| Crystal | Symmetry | Case | Method | Remark | Result | experimental value |
|---|---|---|---|---|---|---|
| Al4PAsSb2 | Pmm2 | - | AFQMC | - | cohesive energy per atom 3.756 eV atom⁻¹ | - |
| NaK2I3 | I4/mmm | - | PBEsol | - | bulk modulus K 13 GPa | - |
| TiSi3C4 | R3m | - | GFN1-xTB (tight binding) | - | electron effective mass m* 2.21 m_0 | - |
| Ti3GaN2 | P6_3/mmc | - | SevenNet-l3i5 (machine-learned potential) | - | lowest zone-center optical phonon frequency (negative if imaginary) 62.59 cm⁻¹ | - |
| Ta2Mo3Ni | R-3m | - | PBEsol | without LO-TO splitting | top zone-centre optical mode 357 cm⁻¹ | - |
| VSi2 | Fddd | - | MACE-MPA-0 (machine-learned potential) | - | lowest zone-center optical phonon frequency (negative if imaginary) 200.5 cm⁻¹ | - |
| La2Mn4AlGa3C2 | I4mm | - | PBEsol | - | ΔE_f -0.38 eV atom⁻¹ | - |
| Y2O2ClBr | P4mm | on the lattice of La2O2ClBr | PBEsol | without LO-TO splitting | top zone-centre optical mode 448 cm⁻¹ | - |
| LiVN2 | I-42d | - | PBEsol | - | cell volume per atom 11.1 Å³/atom | - |
| MgZnSi2Sb3P | P1 | -1.6% uniaxial strain along [001] | PBEsol | - | theoretical energy gap 0.49 eV | - |
| Sr3Sc2O7 | I4/mmm | on the lattice of Ba3Sc2O7 | optPBE-vdW | - | N(E) within ~0.4 eV of E_F 1.015 states/eV per atom | - |
| PZT 50/50 (Pb2ZrTiO6) | Cm | - | PBEsol | - | ΔE_f -2.45 eV atom⁻¹ | - |
| CsN3 | R-3m | - | PBEsol+D3(BJ) | - | ΔE_f -0.30 eV atom⁻¹ | CsN3 (I4/mcm): formation enthalpy = -4.7 kcal/mol, or -0.051 eV/atom (298 K) |
| LuAuTe2 | R-3m | - | r2SCAN | - | ΔE_f -0.90 eV atom⁻¹ | - |
| TiRu3C2N2 | I4/mmm | - | PET-MAD-S 1.6 (machine-learned potential) | - | cell volume per atom 9.9 Å³/atom | - |
| ZrNbSb | I4/mmm | -1% biaxial strain in the (100) plane | PET-MAD-S 1.6 (machine-learned potential) | - | lowest zone-center optical phonon frequency (negative if imaginary) 75.66 cm⁻¹ | - |
| indium dibromide (InBr2) | C2/m | - | PBEsol+D4 | - | cell volume per atom 33.6 Å³/atom | - |
| KRbLaSbSe4 | P2/m | - | PET-OMat-S (machine-learned potential) | - | bulk modulus K 32 GPa | - |
| K2VCl3F | Immm | - | MS1 | not the ground state; doubtful: it includes the strain energy of another functional's geometry | ΔE_f -2.13 eV atom⁻¹ | - |
| epsilon-Ag3Sn | - | -1% biaxial strain in the (001) plane | HSE06 | - | cell volume per atom 18.9 Å³/atom | unstrained Ag3Sn (Pmmn): volume = 18.49 Å³/atom (diffraction) |
| CuIr3 | Cmmm | - | r2SCAN | - | cell volume per atom 13.7 Å³/atom | - |
| HfMoWO8 | P3m1 | - | HSE06+D3 | - | cell volume per atom 16.5 Å³/atom | - |
| ordered Ge0.625Si0.375 | Cm | - | PBEsol | - | ΔE_f 0.02 eV atom⁻¹ | - |
| HfTa3C4 | Pm-3m | - | WC | - | N(E) within ~0.2 eV of E_F 0.280 states/eV per atom | - |